MgZnO2 [I41/amd], (001) surface, 4.3 Å film by PBEsol => EA 3.37 eV
rhombohedral Fe5Al2 intermetallic [R-3m], neutral C_i, 28-site supercell, μ_Fe at the Fe-rich limit by PET-OMat-S (machine-learned potential) => defect formation energy 1.08 eV
monoclinic VNi5 intermetallic [C2/m] by PBEsol+DMFT => largest paramagnetic-state d-shell local moment at long times 0.174 Bohr magnetons, largest unscreened (instantaneous) d-shell local moment 1.899 Bohr magnetons, quasiparticle mass enhancement 1.585
BaPdS2, (110) film, about 11 Å thick by PBEsol => length of lattice vector a 5.589 Å, cell length b 6.287 Å, average nearest-neighbor distance ⟨d_NN⟩ 2.521 Å, z_max − z_min of the atomic positions 9.408 Å
NbPtAu [Cmcm], (001) surface, 9.2 Å film by PBEsol => work function 4.90 eV
rhombohedral AgTaO3 (silver tantalate) [R-3c], neutral V_Ta, cell size N_atoms = 40 by PBEsol => total magnetic moment per cell 0.999 Bohr magnetons, largest local spin magnetic moment μ_spin 0.312 Bohr magnetons
Mg2AgInSe4 [I-42m] by SCAN => calculated largest gap near E_F 1.609 eV, calculated energy separation between the highest filled and lowest empty states 1.609 eV
monoclinic Ca2Pd2In3 intermetallic [C2/m], (001) face, 13.6 Å thin film by PBEsol => γ_surf 1.15 J m⁻²
Cd3In2GeO8 [Cm], neutral Cd-on-In antisite (6-fold site), 28-atom cell by PBEsol => mean outward NN displacement Δr around the defect 0.116 Å, maximum host-atom displacement 0.493 Å
Sr2GeN2 [Cmce], (110) surface, 7.3 Å film by HSE06 => calculated smallest direct gap 1.358 eV
2H-niobium diselenide, Al_Nb, 1/8 substitution by LDA (remark: doubtful: it includes the strain energy of another functional's geometry) => substitution energy 2.45 eV
MgLaAu4Zn2 [R-3m], neutral La vacancy, 32-atom cell, from the pure elements by HSE06 (remark: doubtful: it includes the strain energy of another functional's geometry) => defect formation energy 4.31 eV
orthorhombic ZrSSe [Pmn21], neutral V_Se (site 2 of 2), cell size N_atoms = 24 by SOGGA (remark: doubtful: the moment doesn't fit the electron count, so bands are partly filled on this k-mesh) => calculated largest gap near E_F 0.214 eV, calculated energy separation between the highest filled and lowest empty states 0.000 eV; vs experimental value: undoped ZrSSe (alloy, P-3m1): band gap 1.32 eV (optical absorption)
(110) alpha-PbO2-type titanium dioxide surface, 7.0 Å thin film by SevenNet-l3i5+D3(BJ) (machine-learned potential) => γ_surf 1.14 J m⁻²; vs experimental value: TiO2 (rutile, P42/mnm): mean surface energy 2.2 J/m² (anhydrous surface)
SnGe3 [Pmm2], (110) surface, 3.5 Å film, hydrogen-capped by HSE06 => calculated band-gap energy 3.34 eV
SrMgCu2 [P63/mmc], neutral Cu interstitial, 32-atom cell, from the pure elements by r²SCAN+SOC (remark: doubtful: it includes the strain energy of another functional's geometry) => defect formation energy 0.80 eV
trigonal CaSnTeO6 [P312] by HSE06 => length of lattice vector a 5.271 Å, lattice parameter c 5.039 Å, mass density 5.237 g/cm^3, average nearest-neighbor distance ⟨d_NN⟩ 1.995 Å, closest atom–atom distance 1.925 Å
monoclinic VAu intermetallic [P21/m] by r²SCAN => length of lattice vector a 2.751 Å, cell length b 2.767 Å, lattice parameter c 8.158 Å, mass density 13.28 g/cm^3, average nearest-neighbor distance ⟨d_NN⟩ 2.612 Å, β (conventional cell) 93.15 degrees
hexagonal WSnS2Se2 [P-6m2], Pb_Sn, 1/4 substitution by optB88-vdW => substitution energy 0.28 eV
triclinic ordered Ba2Cu2Te0.5S0.5Se2 [P-1] by PET-OMat-S+D3(BJ) (machine-learned potential) => E_form -1.09 eV atom⁻¹
Fe5Ni6Ge [Immm], (001) surface, 10.5 Å film by HSE06 => work function 4.47 eV
tetragonal hafnium zirconium carbide HfZr2C3 [I4/mmm], P_C (next to 4 Hf and 2 Zr), 1/15 substitution by MS0 (remark: doubtful: it includes the strain energy of another functional's geometry) => substitution energy 0.02 eV
orthorhombic Ti2Nb2Mo5 intermetallic [Immm] by PET-MAD-S 1.6 (machine-learned potential) => isotropic aggregate V_S 2.522 km s⁻¹, θ_D from the mean sound velocity 332.0 K
monoclinic Ag7Cu2 intermetallic [C2/m], neutral B_i, 36-site supercell, μ_Cu at the Cu-rich limit by LDA (remark: doubtful: it includes the strain energy of another functional's geometry) => defect formation energy 0.98 eV